Within WC, LaNiAu2 (space group Cmcm) is found to have a density of states within about 0.2 eV of the Fermi level of 0.541 states/eV per atom.
Within HSEsol, a neutral Sn vacancy in a sheet of PdSnSe4 (36-atom cell) is found to have an ionization energy of 5.77 eV.
Ta2MoWN2 (space group P4mm, no. 99) was studied in r²SCAN, where its density equals 14.91 g/cm³, its mean distance to the nearest neighbour equals 2.197 Å, its mean distance from Mo to its nearest neighbour equals 2.190 Å and its mean distance from W to its nearest neighbour equals 2.195 Å.
Zr_Sc in ScIn (space group P4/mmm, no. 123) (substituted fraction x = 1/16) was studied in HSE, where its density of states within about 0.4 eV of the Fermi level equals 0.623 states/eV per atom.
In2Al2SSe3 (space group Pm, no. 6) was studied in PET-MAD-S 1.6+D3(BJ) (machine-learned potential), where its formation energy equals -0.80 eV per atom.
Within HSEsol, neutral V_Ir (next to 8 Hf, 4 Ir and 2 Rh) in Hf6Ir5Rh (space group P-1, no. 2) (periodic cell with 24 atoms) is found to have a density of states within about 0.4 eV of the Fermi level of 0.394 states/eV per atom.
Within GGA-PBEsol, Cs3RbBr4F4 (space group Amm2, no. 38) is found to have a shear modulus (Hill average) of 7.74 GPa, a Young's modulus (Hill average) of 20.56 GPa, a highest zone-centre vibration of the computed cell of 286.2 cm⁻¹, an energy of mixing from RbBrF and CsBrF in the I4/mmm structure of 4.257 meV/atom, a Poisson's ratio (Hill average) of 0.328 and a longitudinal speed of sound in a polycrystal of 2.689 km/s.
Zr_Sn in Sn2TiO4 (space group P4_2/mbc, no. 135) (substituted fraction x = 1/8) was studied in DD-RSH-CAM (remark: doubtful), where its theoretical widest gap near the Fermi level equals 1.736 eV. In experiments on Sn2TiO4 (P42/mbc), the optical gap is 1.5 eV (roughly, the onset of the photovoltage, at an unstated temperature, by surface photovoltage spectroscopy, on a powder).
CaFe2Si2 (space group Fmmm, no. 69) was studied in PBEsol+U+SOC, where its density of states within about 0.4 eV of the Fermi level equals 0.889 states/eV per atom, its largest spin moment on one atom equals 0.714 μB and its largest orbital moment on one atom, in size equals 0.020 μB.
A sheet of TiSnPt2Se8 was studied in r²SCAN, where its electron affinity equals 4.89 eV.
Within r²SCAN, Sc5As4Se (space group I4/m, no. 87) is found to have a lattice constant a of 8.652 Å and a lattice constant c of 5.469 Å.
Within AM05, Au_Ag in PtAg3 (space group Pm-3m, no. 221) (substituted fraction x = 1/24) is found to have a density of states within about 0.4 eV of the Fermi level of 0.365 states/eV per atom.